Computed values

According to HSE12s, scandium titanium sulfide (Sc2TiS4) (Cmmm, #65) (on the lattice of Sc2HfS4) has a theoretical band gap of 0.0 eV. According to r2SCAN, MgSiO3 perovskite has a lattice parameter a of 4.933 Å, a b of 6.899 Å, a lattice parameter c of 4.774 Å, a crystallographic density D_x of 4.104 g/cm3 and an avg. NN distance r_NN of 1.834 Å. Experimentally, it has a = 4.929 Å (single crystal, single-crystal XRD, on the paper's own axes) and a density of 4.098 g/cm³ (distorted perovskite). At the LDA level, cesium sodium magnesium arsenide (CsNaMg2As2) (P4mm, #99) shows a θ_D from elastic constants of 201.4 K. At the HSE06 level, titanium oxide (Ti2O) (P42/mnm, #136) (on the lattice of Zr2O) shows an electronic DOS in a window of about ±0.2 eV centered on the Fermi energy of 0.586 states/eV per atom.